First-principles data

| formula | symmetry | method | enthalpy of formation [eV per atom] | measured |
|---|---|---|---|---|
| tetragonal KScSe4 | #125 | r2SCAN+rVV10 | -1.2 | - |
| triclinic Sr16Sc7GaW8O48 | #2 | r2SCAN+U | -3.1 | - |
| triclinic Ca7AuNb8F48 | #2 | r2SCAN | -3.5 | - |
| ZnWO4 | P2/c | HSE06+D3 | -1.9 | formation enthalpy -1235 kJ/mol (298 K) |
| orthorhombic SrYCuTe3 | #63 | r2SCAN+rVV10 | -1.4 | - |
| B2 RhAl | Pm-3m | r2SCAN | -1.2 | formation enthalpy -212.7 kJ/mol (powder, direct synthesis calorimetry) |
| tetragonal Ca4Sb2Te | #122 | r2SCAN+rVV10 | -1.4 | - |
| cubic BaCuGa | #198 | r2SCAN | -0.3 | - |